DFT results

GeHf₃C₃Sn (space group Pmm2) | rVV10 | minimum optical phonon frequency ω_min at the Γ point (imaginary modes negative): 34.69 1/cm
Al₅C₃N (space group P6₃mc), -1% [112̄0] uniaxial strain | vdW-DF3-opt2 | calculated min. direct gap: 1.538 eV
cubic InP (space group F4̄3m), (110)-plane biaxial strain: -1.5% | GFN1-xTB (tight binding) | volume per atom: 26 A^3/atom [measured: unstrained InP (F-43m): volume = 25.27 Å³/atom (diffraction)]
Ti₂Rh₂SbAs (space group P4̄m2) | DFT (r2SCAN) (remark: doubtful) | direction-averaged optical dielectric constant: 17.36 | mean long-wavelength refractive index: 4.167
Ca2CuO2Cl (space group R-3m) | PET-OMAD-S+D3(BJ) (machine-learned potential) | c44: 28.68 GPa | Poisson's ratio (Hill): 0.306 | longitudinal wave velocity of the polycrystalline aggregate: 5.704 km/s | isotropic aggregate V_S: 3.014 km/s | elastic Debye temperature θ_D: 389.4 K
GaAl₅N₅Sb (space group R3) | r2SCANh | calculated band gap: 1.9 eV
Li₂RhIn (space group F4̄3m), fixed Li₂AgIn cell | DFT (r2SCAN) | density of states within about 0.2 eV of the Fermi energy: 0.385 states/eV per atom | Fermi velocity averaged over the Fermi surface: 7.122 10⁵ m/s | direction-averaged ω_p: 5.611 eV | product of resistivity and electron mean free path, averaged over directions: 12.04 10⁻¹⁶ Ω m²
Ru3Ni2Al5 (space group P4/mmm) | MACE-MPA-0 (machine-learned potential) | volume per atom: 13 A^3/atom
Ga₄P₃Sb (space group P4̄3m) | r2SCAN50 | calculated band gap: 3.1 eV
BiSb₃Ge₂O₁₀ (space group P1) | DFT (r2SCAN) | direction-averaged optical dielectric constant: 4.512 | mean long-wavelength refractive index: 2.124
SrMgNI (space group P-6m2) | DFT-PBEsol | minimum optical phonon frequency ω_min at the Γ point (imaginary modes negative): 43.42 1/cm | direction-averaged optical dielectric constant: 6.367 | mean long-wavelength refractive index: 2.523
Li₂BaCaAs₂ (space group P3̄m1) | PET-OMat-S (machine-learned potential) (remark: doubtful) | Tr(κ_L)/3 at 300 K: 1.448 W m⁻¹ K⁻¹ | phonon thermal conductivity κ_ph in the plane normal to c at 300 K: 1.743 W m⁻¹ K⁻¹ | lattice thermal conductivity in the c direction at 300 K: 0.856 W m⁻¹ K⁻¹ | direction-averaged lattice contribution to the thermal conductivity at 300 K with every element isotopically pure: 1.461 W m⁻¹ K⁻¹
TlGa₃Al₂P₆ (space group P3m1) | r2SCAN+rVV10 (remark: doubtful: it includes the strain energy of another functional's geometry) | E_form: -0.4 eV atom⁻¹
Sc₄PbGe₃ (space group Cm) | DFT-PBEsol | E_form: -0.7 eV atom⁻¹
VRh3 (space group Pm-3m), +0.75% uniaxial strain along [111] | hybrid DFT (HSE06) | minimum optical phonon frequency ω_min at the Γ point (imaginary modes negative): 107.0 1/cm
Pd₃Zn₂Al (space group Cmmm) | SOGGA | volume per atom: 14 A^3/atom
Ga2LuAlS6 (space group R3) | r2SCAN+SOC | E_form: -1.2 eV atom⁻¹
Sr₂ZrTiO₆ (space group C2/m), (001)-plane biaxial strain: +1.6% | MACE-MPA-0+D3(BJ) (machine-learned potential) | energy relative to the unstrained structure: 6.027 meV/atom | average of the two in-plane principal stresses (tension taken as positive): 4.542 GPa
Ga₂InSbTe₆ (space group Cm) | HSE06+D3(BJ) | calculated min. direct gap: 0.912 eV
TaVPd₂Si₄ (space group P4/mmm) | hybrid DFT (HSE06) | c33: 260.4 GPa | c44: 7.79 GPa | Poisson's ratio (Hill): 0.444
Nb₃Mo (space group Fm3̄m) | SOGGA | volume per atom: 17 A^3/atom
In₆AlP₆Sb (space group R3m) | DFT (r2SCAN) | modulus of rigidity (Hill average): 32.06 GPa | Hill-averaged Young's modulus: 82.61 GPa | c11: 113.5 GPa | c12: 44.29 GPa | c13: 35.91 GPa | c33: 126.4 GPa
Ba₃Lu₄O₉ (space group R32), (0001)-plane biaxial strain: -1% | SevenNet-0 (machine-learned potential) | energy relative to the unstrained structure: 2.680 meV/atom | average of the two in-plane principal stresses (tension taken as positive): -2.622 GPa
SrVNO₂ (space group Ima2) | DFT-PBEsol | reciprocal of the direction-averaged inverse hole effective mass: 1.252 m_0
Al₂Se₅ (space group I4/m), -2% [100] uniaxial strain | r2SCAN+D4 | direction-averaged optical dielectric constant: 8.418 | mean long-wavelength refractive index: 2.901
AgMgBi (space group C2/m) | DFT (r2SCAN) | volume per atom: 25 A^3/atom
SbRuF₆ (space group R3̄) | DFT (r2SCAN) | volume per atom: 15 A^3/atom
rocksalt TaC (space group Fm3̄m), (110)-plane biaxial strain: -1.6% | DFT-PBEsol | density of states within about 0.2 eV of the Fermi energy: 0.302 states/eV per atom | Fermi velocity averaged over the Fermi surface: 9.659 10⁵ m/s | direction-averaged ω_p: 8.419 eV | product of resistivity and electron mean free path, averaged over directions: 6.846 10⁻¹⁶ Ω m² | average of the two in-plane principal stresses (tension taken as positive): -11.59 GPa [measured: unstrained TaC (Fm-3m): plasma energy = 7.9 eV (fit to optical phase data)]
Nb₃MoCo₂ (space group Fmm2) | DFT (r2SCAN) | volume per atom: 15 A^3/atom
FeSi (space group Pm-3m) | DFT (LDA) | Fermi velocity averaged over the Fermi surface: 1.673 10⁵ m/s | modulus of rigidity (Hill average): 130.6 GPa | Hill-averaged Young's modulus: 338.1 GPa | c11: 485.2 GPa | c12: 168.2 GPa | c44: 114.8 GPa [measured: FeSi (P213): shear modulus = 116.5 GPa (ultrasonic interferometry with synchrotron X-rays), Young's modulus = 310 GPa]
Ba₂AlAsO₆ (space group Fm3̄m) | AM05 | refractive index difference n_e − n_o: 0.000
Mg₂GeO₄ (space group Fd3̄m), under an applied pressure of 3 GPa | PET-OMat-S (machine-learned potential) | minimum optical phonon frequency ω_min at the Γ point (imaginary modes negative): 199.9 1/cm | Tr(κ_L)/3 at 300 K: 34.45 W m⁻¹ K⁻¹ | direction-averaged lattice contribution to the thermal conductivity at 300 K with every element isotopically pure: 36.10 W m⁻¹ K⁻¹